Simulation summary

Co3IrGe4 in C2/m, no. 12 by HSE → electronic density of states near the Fermi level (within about 0.2 eV) 0.276 states/eV per atom
TlTaO4 in P2/c, no. 13 by SevenNet-l3i5+D3(BJ) (machine-learned potential) → formation energy -1.98 eV atom⁻¹
Co4Ru5 in I4/mmm by mTASK → electronic density of states near the Fermi level (within about 0.2 eV) 1.130 states/eV per atom
Na3TaF8 (sodium octafluorotantalate) in C2/c, no. 15 by evGW0@r2SCAN → theoretical energy gap 10.04 eV
Au5NiBi in P4/mmm, no. 123 by r²SCAN → compression modulus 114 GPa
MnInAsSe in R3m, no. 160 by SevenNet-0 (machine-learned potential) (remark: not the ground state) → compression modulus 47 GPa
BTe in Fmm2, +1.12% shear strain between [010] and [100] by r2SCAN+rVV10 → E_strained − E_unstrained 0.131 meV per atom, σ_shear 0.173 GPa
MnAg5 in Amm2, no. 38 by HSE (remark: not the ground state) → theoretical energy gap 0.00 eV
ZnHg2S2Se in C2, no. 5 by rev-vdW-DF2 → formation energy -0.35 eV atom⁻¹
TiMo2Mn in F-43m, no. 216 by PBEsol+SOC → electronic density of states near the Fermi level (within about 0.2 eV) 0.702 states/eV per atom
CoPtNi3Al3 in Amm2, no. 38, biaxial ε∥ = +0.5%, (010) plane by HSE → average volume per atom 12.0 Å³/atom
Zr2FeIr2CoAl2 in P-4m2, no. 115, under uniaxial strain of +1% in the [001] direction by HSE → electronic density of states near the Fermi level (within about 0.2 eV) 0.109 states/eV per atom, spin polarisation of the electronic states near the Fermi level 99.99 %, max. atomic spin moment ms 1.613 μ_B
Sn3MgO4 in Amm2, no. 38 by DFT-LDA → average volume per atom 16.7 Å³/atom
WIr5 in Amm2, no. 38, +2.4% (100) biaxial strain, out-of-plane dimension fixed by r²SCAN → nearest-neighbor distance averaged over all atoms 2.730 Å, distance from tungsten to the closest atom in its first coordination shell 2.731 Å, maximum first-shell W–neighbour separation r_max 2.843 Å
dolomite CaMgC2O6 in R-3, no. 148, under uniaxial strain of -0.8% in the [11-20] direction by r²SCAN → E_strained − E_unstrained 0.317 meV per atom, longitudinal stress in uniaxial tension (+) or compression (−) -1.188 GPa
Mo2S2SeTe, ultrathin sheet, strained +2.4% along both in-plane axes by HSE (remark: doubtful) → conduction band minimum below the vacuum level 4.52 eV
PtNi7B4 in Cmm2, no. 35 by DFT-LDA → electronic density of states near the Fermi level (within about 0.4 eV) 0.641 states/eV per atom
Nb3Au2 in I4/mmm, no. 139, +1% (001) biaxial strain, out-of-plane dimension fixed by r²SCAN → nearest-neighbor distance averaged over all atoms 2.862 Å, distance from gold to the closest atom in its first coordination shell 2.860 Å, maximum first-shell Au–neighbour separation r_max 3.434 Å
FePd3Au in Cmcm, no. 63 by GGA-PBEsol → average volume per atom 14.6 Å³/atom
Sb2Te3 (antimony tritelluride) in R-3c, no. 167 by PET-MAD-S 1.6 (machine-learned potential) → average volume per atom 36.5 Å³/atom; vs experiment: Sb2Te3 (R-3m): volume 31.97 Å³/atom (302 K, diffraction)
LaGaN2 in P3121, -3.6% uniaxial strain along [0001] by GGA-PBEsol (remark: doubtful: two programs disagree under PBEsol) → electron effective mass 1.27 m_0
GaB3N3As in P3m1 by DFT-LDA → formation energy -0.33 eV atom⁻¹
V4Pt in Fmmm, no. 69, at 12 gigapascals by HSE → average volume per atom 12.9 Å³/atom
YPt2P2 in P4/nmm, no. 129 by SCAN (remark: doubtful: it includes the strain energy of another functional's geometry) → formation energy -1.12 eV atom⁻¹
V3CrC4 in P4/mmm, no. 123 by GFN1-xTB (tight binding) → average volume per atom 8.3 Å³/atom
MgLi2GeS4 in I-42m, no. 121, using the MgLi2SnS4 cell parameters by HSE → theoretical energy gap 3.60 eV
Sc4RuPd2Zn in R-3m, no. 166 by GGA-PBEsol → formation energy -0.70 eV atom⁻¹
Gd3NiAl3Ge2 in P-62m, no. 189 by r²SCAN → theoretical energy gap 0.00 eV
Al2SiSe in R-3m, no. 166 by GGA-PBEsol → compression modulus 83 GPa
Ge3InO in Cmcm, no. 63 by MACE-MPA-0 (machine-learned potential) → lowest optical-branch frequency at the BZ center (negative for an imaginary mode) -189.5 cm-1
Pb3Hg2S4Se in R3m by MACE-MPA-0+D3(BJ) (machine-learned potential) → formation energy -0.41 eV atom⁻¹
SnPt2MoTe8 in P2/m by DFT-LDA (remark: doubtful: it includes the strain energy of another functional's geometry) → formation energy -0.18 eV atom⁻¹